DFT results

Within AM05, Nb₃Au (space group Pm-3n) (-2.4% (001) biaxial strain) is found to have a calculated electronic band gap of 0.00 eV. When unstrained Nb3Au (A15, Pm-3n) is measured, the band gap is 0 eV (a metal, no gap).
cubic Y₂O₃ (space group Ia-3) was studied in DFT (r2SCAN), where its calculated electronic band gap equals 4.67 eV. In the lab, Y2O3 (Ia-3) shows a band gap of 5.5 eV (bixbyite).